Ge2Si [I41/amd], -1% biaxial strain in the (110) plane by GFN1-xTB (tight binding) -> average volume per atom 23.3 Å^3/atom
Sc3C [R-3m] by PBEsol -> average volume per atom 19.1 Å^3/atom
Pb6ZnSe7 [I4/mmm, tetragonal] by HSE06 -> average volume per atom 28.6 Å^3/atom
Cs2NaInI4 [P2/m, monoclinic] by LDA -> average volume per atom 43.1 Å^3/atom
HfVW2 [F-43m, cubic] by WC -> average volume per atom 16.1 Å^3/atom
WPd4 [I4/m] by r2SCAN -> average volume per atom 14.8 Å^3/atom
BaAg2O2 [I41/amd] by r2SCAN+rVV10 -> average volume per atom 18.1 Å^3/atom
LaAl2Ge2 [P-3m1, trigonal] by r2SCAN -> average volume per atom 22.5 Å^3/atom [expt.: volume 22.43 Å³/atom (diffraction)]
LaAsO3 [R3m] by r2SCAN+D3(BJ)-ATM -> average volume per atom 19.7 Å^3/atom
SnSi5Ge4 [Imm2, orthorhombic] by PET-OMAD-S (machine-learned potential) -> average volume per atom 22.2 Å^3/atom
B4N2AsP [Pm] by MACE-MPA-0 (machine-learned potential) -> average volume per atom 9.4 Å^3/atom
LiZnSH [R-3m] by PBEsol -> average volume per atom 14.1 Å^3/atom